DFT results

Sr4Bi3 (space group I-43d) was studied in LDA, where its lattice parameter along the a axis equals 9.908 Å, its density equals 6.674 g/cm3 and its mean distance to the closest neighbouring atom equals 3.329 Å. In the lab, it shows a = 10.101 Å (diffraction).

Within PET-OMAD-S (machine-learned potential), Al₇As₄Sb₃ (space group R3m, no. 160) is found to have a mean atomic volume of 25.5 A^3/atom.

Within GGA-PBE, CuPt-ordered InGaAs2 (space group R3m) is found to have a lattice parameter along the a axis of 4.223 Å, a length of lattice vector c of 20.74 Å, a density of 5.200 g/cm3, a mean distance to the closest neighbouring atom of 2.539 Å, a smallest first-neighbour distance of arsenic of 2.485 Å and a maximum distance from As to its first-shell neighbors of 2.676 Å.

Within MACE-MPA-0 (machine-learned potential), Bi2RuAlO6 (space group R-3) is found to have an E_f of -1.61 eV/atom.

MnMgAs₂ (space group R3m, no. 160) (with the lattice vectors of MgIrAs₂) was studied in GGA-PBE, where its net magnetization equals 0.75 μ_B/atom.

Within PBE+U, FeInMn₄O₇ (space group P6₃/mmc, no. 194) is found to have a lattice parameter along the a axis of 3.441 Å and a length of lattice vector c of 34.02 Å.

Within GGA-PBE, TiVC2 (space group R-3m) is found to have a mean atomic volume of 9.6 A^3/atom.

Ni2Ge (space group P63/mmc) (at 10 GPa) was studied in r²SCAN, where its mean atomic volume equals 11.0 A^3/atom.

Ni₂PdPtSi₄ (space group Pm, no. 6) ((100) in-plane biaxial strain of +2%, no out-of-plane cell relaxation) was studied in GGA-PBE, where its density of electronic states g(E) within roughly 0.2 eV on either side of the Fermi level equals 0.301 states/eV per atom, its ΔE vs. the undeformed cell equals 11.84 meV atom⁻¹ and its average in-plane stress (σ_xx + σ_yy)/2 (tensile > 0) equals 6.606 GPa.

MgZn3O4 (space group Pm) (+1.5% biaxial strain in the (010) plane) was studied in GGA-PBEsol, where its mean atomic volume equals 12.0 A^3/atom.

Within GGA-PBEsol, VTiCN (space group R3m) (-1.2% uniaxial strain along [0001]) is found to have a density of electronic states g(E) within roughly 0.2 eV on either side of the Fermi level of 0.417 states/eV per atom, a Fermi-surface average of v_F of 4.405 10⁵ m/s, a ΔE vs. the undeformed cell of 1.967 meV atom⁻¹ and a uniaxial normal stress (compression negative) of -5.808 GPa.

Within GGA-PBE, BaAg2GeS4 (space group I-42m) is found to have a mean atomic volume of 24.7 A^3/atom. Measurements on BaAg2GeS4 (I-42m) find a volume of 23.36 Å³/atom (diffraction).

Within MACE-MPA-0 (machine-learned potential), MoNb₇N₈ (space group Pmm2, no. 25) ((010)-plane biaxial strain: +1.6%) is found to have a mean atomic volume of 11.1 A^3/atom.

Within GGA-PBE, GeSi₅C₅Sn (space group R3, no. 146) ((0001)-plane biaxial strain: -1%) is found to have a mean atomic volume of 12.6 A^3/atom.

Within LDA, PtSnTe₄ (space group P2/m, no. 10) is found to have a density of electronic states g(E) within roughly 0.2 eV on either side of the Fermi level of 0.402 states/eV per atom.

Within GGA-PBE, cubic perovskite CaCsF₃ is found to have a calculated E_gap of 7.31 eV.

Within PET-MAD-S 1.6+D3(BJ) (machine-learned potential), Bi₂Sb₄Se₂Te₇ (space group Cm, no. 8) ((100)-plane biaxial strain: -3%) is found to have a ΔE vs. the undeformed cell of 11.82 meV atom⁻¹ and an average in-plane stress (σ_xx + σ_yy)/2 (tensile > 0) of -2.054 GPa.

Within GGA-PBEsol, Ni₅Co₄Fe₃ (space group Pmm2, no. 25) (+1.8% [001]/[010] shear strain) is found to have a net magnetization of 1.45 μ_B/atom.

Within RPBE+D3, CdHgZn2Se4 (space group P3m1) (P3m1 order with 10% unlike pairs) (remark: doubtful: it includes the strain energy of another functional's geometry) is found to have a total energy minus that of the P3m1 configuration in which 20% of pairs are unlike of 0.626 meV atom⁻¹.

Within BLYP, Zn₃CdO₄ (space group Pm, no. 6) ((001)-plane biaxial strain: -3%) is found to have a mean atomic volume of 13.4 A^3/atom.

AlSc₄YN₆ (space group Pm, no. 6) (+1.2% [001]/[010] shear strain) was studied in HSE, where its calculated E_gap equals 1.16 eV.

Within GGA-PBE, GeZnO₂ (space group P3m1, no. 156) (with the lattice vectors of CdZnO₂) is found to have a calculated direct gap E_g,dir of 1.387 eV.

TiNiNa₂O₄ (space group P2/m, no. 10) ((100)-plane biaxial strain: +0.75%) was studied in GGA-PBE, where its lattice parameter along the a axis equals 5.214 Å, its cell parameter along the b axis equals 3.064 Å, its length of lattice vector c equals 5.719 Å, its density equals 4.152 g/cm3, its mean distance to the closest neighbouring atom equals 2.101 Å and its smallest first-neighbour distance of titanium equals 1.967 Å. As measured, unstrained TiNiNa2O4 (NaFeO2 type, R-3m) has a density of 4.29 g/cm³ (X-ray density).

Al₅P₂As₃ (space group R3m, no. 160) was studied in GGA-PBE, where its transverse sound velocity v_t of the polycrystalline aggregate equals 3.694 km s⁻¹ and its Debye temperature from elastic wave velocities equals 433.3 K.